Calculated properties

Compound & Symmetry & Method & Result & lab value \\
\hline
Ca$_{3}$Zn & #63 & r2SCAN & site moments (Zn) 0.10 μB & - \\
Ba$_{2}$MnO$_{6}$Sb & #139 & r2SCAN+U & site moments (Mn) 3.39 μB & - \\
MnS$_{2}$Se$_{2}$V$_{2}$ & #12 & r2SCAN & site moments (Mn) 4.29 μB; site moments (V) -1.71 μB; site moments (Se) 0.11 μB; site moments (S) 0.08 μB & - \\
Br$_{9}$Fr$_{3}$V$_{2}$ & #194 & r2SCAN+U+rVV10 & site moments (V) 1.82 μB & - \\
AgBaF$_{6}$ & #166 & r2SCAN & site moments (Ag) 0.46 μB; site moments (F) 0.08 μB & - \\
CaCl$_{5}$KMn & #15 & r2SCAN+U+rVV10 & site moments (Mn) 4.34 μB & - \\
rhombohedral lanthanum nickel manganite & - & r2SCAN+U & site moments (Ni) 1.64 μB; site moments (Mn) 2.73 μB & La2NiMnO6 (double perovskite): ordered moment 1.9 μB (ceramic, for Ni, neutron diffraction), ordered moment 3 μB (ceramic, for Mn, neutron diffraction) \\
Ni$_{2}$O$_{4}$Zn & #88 & r2SCAN+U & site moments (Ni) 1.00 μB & - \\
Co$_{2}$FeSi & #225 & r2SCAN & site moments (Co) 1.54 μB; site moments (Fe) 3.10 μB & ordered moment 1.2 μB (L2_1 full Heusler, for Co, 300 K, XMCD at L2), ordered moment 2.6 μB (L2_1 full Heusler, for Fe, 300 K, XMCD at L2) \\
Ca3MnN4 & Pnma & r2SCAN & site moments (Mn) 0.83 μB & - \\
Ba$_{4}$Ir$_{2}$O$_{9}$ & #164 & r2SCAN & site moments (Ir) 0.80 μB & - \\
CuO$_{8}$V$_{3}$ & #2 & r2SCAN & site moments (Cu) 0.61 μB & - \\